[revTPSS] copper diphosphide [P2₁/c]: cell length a = 5.762 Å, b = 4.775 Å, lattice parameter c = 7.429 Å, unit-cell angle β = 113.05 degrees; vs experiment: a = 5.8, b = 4.806, c = 7.526 Å (X-ray diffraction, on the paper's own axes)
[PBE0] potassium tetracyanocadmate [Fd3̄m]: cell length a = 12.972 Å; vs experiment: a = 12.84 Å (spinel)